Nb3Co8Pt in P3m1, at 3 GPa | r2SCAN | (V − V<sub>0</sub>)/V<sub>0</sub> -1.403 %
AmP in R-3m | r2SCAN (remark: not the ground state) | electronic DOS in a window of about ±0.4 eV centered on the Fermi energy 1.635 states/eV per atom | maximum site-projected spin moment 6.043 μ_B
CaPdSn<sub>2</sub> in Cmcm, under 6 GPa pressure | r2SCAN | electronic DOS in a window of about ±0.2 eV centered on the Fermi energy 0.299 states/eV per atom
BaRh<sub>3</sub>Zn<sub>2</sub> in P6/mmm, -3.6% equibiaxial strain in (0001), other strain components zero | OFR2 (remark: doubtful: the average over energy may be far from the value at the Fermi level itself, and can even change the other way) | electronic DOS in a window of about ±0.2 eV centered on the Fermi energy 1.005 states/eV per atom
Sn3In6Te11Se in Cm | rev-vdW-DF2 | electronic DOS in a window of about ±0.4 eV centered on the Fermi energy 0.342 states/eV per atom
ordered LaScHf<sub>0.5</sub>Zr<sub>0.5</sub>Pt<sub>2</sub> in C222, [100]–[001] shear strain: +6.75% | AM05 | electronic DOS in a window of about ±0.2 eV centered on the Fermi energy 0.929 states/eV per atom
W<sub>2</sub>MoVTe<sub>8</sub> in P3m1, under biaxial strain of +0.75% in the (0001) plane | MS0 | net spin moment 0.08 μB per atom
thortveitite-type manganese pyroarsenate, spin-unpolarized | PBEsol | volume 12.8 Å^3/atom [expt.: Mn2As2O7 (C2/m): volume = 12.57 Å³/atom (295 K, diffraction)]
ordered Cs<sub>0.5</sub>K<sub>0.5</sub>Te<sub>0.5</sub>Se<sub>0.5</sub> in P3m1, under uniaxial strain of -1.2% in the [11-20] direction | mTASK | electron band mass 0.50 m0
ZrCo2In in Fm-3m | r2SCAN | electronic DOS in a window of about ±0.2 eV centered on the Fermi energy 0.584 states/eV per atom | average v<sub>F</sub> 3.198 10⁵ m/s | spin polarization around the Fermi energy 5.21 % | G<sub>H</sub> 80.84 GPa | VRH-averaged elastic modulus E 204.2 GPa | second-order elastic constant C<sub>11</sub> 235.1 GPa
In<sub>5</sub>Ga<sub>2</sub>PSb<sub>6</sub> in R3m, under biaxial strain of -2% in the (0001) plane | MACE-MPA-0+D3(BJ) (machine-learned potential) | volume 30.8 Å^3/atom
ScCo<sub>5</sub> in P6/mmm | MACE-MPA-0 (machine-learned potential) | volume 13.0 Å^3/atom
AuAg<sub>4</sub>CuSn<sub>4</sub> in Pm, +2% equibiaxial strain in (001), other strain components zero | PBEsol | ⟨d<sub>NN</sub>⟩ 2.795 angstrom | minimum first-shell coordination distance d<sub>min</sub> of Au 2.772 angstrom | longest center-to-vertex distance in the Au coordination polyhedron 3.182 angstrom
Pd<sub>2</sub>Ni in I4/mmm, (001)-layered antiferromagnetic order | HSE03 (remark: doubtful: the run may have ended in a false, metastable or unconverged electronic or spin state) | electronic DOS in a window of about ±0.4 eV centered on the Fermi energy 0.402 states/eV per atom | maximum site-projected spin moment 1.329 μ_B
TaCo in Pm-3m, -3% equibiaxial strain in (001), other strain components zero | SOGGA (remark: not the ground state) | computed bandgap energy 0.00 eV
ScFeC2 in Amm2 | HISS | net spin moment 0.43 μB per atom